Calculated properties

Within M08-HX, Sn4PtS10 (P-3m1) is found to have a calculated widest gap near the Fermi level of 3.963 eV and a calculated gap between filled and empty levels of 3.963 eV.

Ga6Al2P2SiSb5 (No. 38) (two widely spaced dopants) was studied in r2SCAN+rVV10, where its calculated widest gap near the Fermi level equals 0.345 eV and its calculated gap between filled and empty levels equals 0.000 eV.

Within DFT (LDA), Va_As^0 in Hg3As2Cl2 (No. 2) (35-atom host supercell) is found to have a calculated widest gap near the Fermi level of 0.810 eV and a calculated gap between filled and empty levels of 0.000 eV.

Va_Ba^0 in BaLaCuS2Se (No. 63) (36-atom host supercell) was studied in DD-RSH-CAM (remark: doubtful), where its calculated widest gap near the Fermi level equals 2.570 eV and its calculated gap between filled and empty levels equals 2.570 eV.

Sr4PbS5 (No. 139) was studied in hybrid DFT (HSE06), where its calculated widest gap near the Fermi level equals 1.988 eV and its calculated gap between filled and empty levels equals 1.988 eV.

Li_i^0 in Y6UO12 (No. 148) (38-atom host supercell) was studied in hybrid DFT (HSE06), where its calculated widest gap near the Fermi level equals 1.786 eV, its calculated gap between filled and empty levels equals 1.251 eV, its net spin moment of the cell equals 1 μB and its largest spin moment on one atom equals 0.537 μB.

Ga_In^0 (site 1 of 4) in In2Ga2Se3Te (No. 156) (48-atom host supercell) was studied in HSE06+D3(BJ), where its calculated widest gap near the Fermi level equals 1.093 eV and its calculated gap between filled and empty levels equals 1.093 eV.

Within DFT (r2SCAN), W substituting for Te (4-fold site) in Ga2Te5 (I4/m) (1 in 20) is found to have a calculated widest gap near the Fermi level of 0.891 eV and a calculated gap between filled and empty levels of 0.891 eV. In experiments on Ga2Te5 (I4/m), the smallest direct gap is 1.36 eV (film, optical absorption corrected for scattering).

Within B3LYP, Va_Se^0 in CdHg2SeTe2 (No. 8) (36-atom host supercell) is found to have a calculated widest gap near the Fermi level of 1.556 eV and a calculated gap between filled and empty levels of 1.556 eV.

Ba_i^0 in cubic BaSnO3 (No. 221) (40-atom host supercell) was studied in DFT (r2SCAN), where its calculated widest gap near the Fermi level equals 1.503 eV and its calculated gap between filled and empty levels equals 0.000 eV. Experiment gives undoped BaSnO3 (cubic perovskite, Pm-3m) a band gap of 3.17 eV (single crystal, 5 K, optical absorption).

Within DFT (PBEsol), a neutral Al vacancy (site 1 of 2) in InAl3P2As2 (Amm2) (32-atom cell) is found to have a calculated widest gap near the Fermi level of 0.397 eV and a calculated gap between filled and empty levels of 0.000 eV.

P_Ga in hexagonal YGaO3 (No. 185) (substitution level 1/6) was studied in hybrid DFT (HSE06), where its calculated widest gap near the Fermi level equals 3.443 eV and its calculated gap between filled and empty levels equals 3.443 eV.

Within MN15, Sr_La (site 1 of 2) in La4MnOSe6 (No. 186) (substitution level 1/8) is found to have a calculated widest gap near the Fermi level of 2.367 eV, a net spin moment of the cell of 9 μB and a largest spin moment on one atom of 4.450 μB.

Br_Au^0 in Fr4AuBr3 (No. 65) (32-atom host supercell) was studied in DFT (r2SCAN), where its calculated widest gap near the Fermi level equals 3.637 eV and its calculated gap between filled and empty levels equals 3.637 eV.

Within HSEsol, Zn2Sn2P3Sb (No. 5) is found to have a calculated widest gap near the Fermi level of 1.074 eV and a calculated gap between filled and empty levels of 1.074 eV.

Va_O^0 (site 4 of 5) in MgSn2O5 (No. 36) (32-atom host supercell) was studied in RS-DDH, where its calculated widest gap near the Fermi level equals 2.874 eV and its calculated gap between filled and empty levels equals 2.874 eV.

HfTi3O8 (Immm) was studied in hybrid DFT (HSE06), where its calculated widest gap near the Fermi level equals 3.522 eV and its calculated gap between filled and empty levels equals 3.522 eV.

Within hybrid DFT (HSE06), Sb substituting for S (next to 1 Bi and 2 In) in Bi2InS4I (C2/m) (1 in 24) is found to have a calculated widest gap near the Fermi level of 0.752 eV, a calculated gap between filled and empty levels of 0.538 eV, a net spin moment of the cell of 1 μB and a largest spin moment on one atom of 0.203 μB.

A neutral Na interstitial in Rb3NaBe2F8 (P-3m1) (28-atom cell) was studied in DFT (PBEsol), where its calculated widest gap near the Fermi level equals 6.001 eV and its calculated gap between filled and empty levels equals 0.000 eV.

BaScCuSe3 (No. 63) was studied in hybrid DFT (HSE06), where its calculated widest gap near the Fermi level equals 1.491 eV and its calculated gap between filled and empty levels equals 1.491 eV.

C substituting for Ge in α-GeTe (R3m) (1 in 27) was studied in r2SCANh, where its calculated widest gap near the Fermi level equals 0.761 eV and its calculated gap between filled and empty levels equals 0.761 eV. Experiment gives undoped GeTe (R3m) an optical gap of 0.8 eV (crystalline, approximate absorption edge, probably Burstein-shifted above the true gap).

Within hybrid DFT (HSE06), Li_i^0 in ScInN2 (No. 47) (24-atom host supercell) is found to have a calculated widest gap near the Fermi level of 2.043 eV and a calculated gap between filled and empty levels of 0.000 eV.

K2CdPbO4 (No. 10) was studied in hybrid DFT (HSE06) (remark: doubtful), where its calculated widest gap near the Fermi level equals 2.142 eV.

Va_O^0 (site 4 of 4) in CdZn6O7 (No. 44) (28-atom host supercell) was studied in r2SCAN+D3(BJ), where its calculated widest gap near the Fermi level equals 1.205 eV and its calculated gap between filled and empty levels equals 1.205 eV.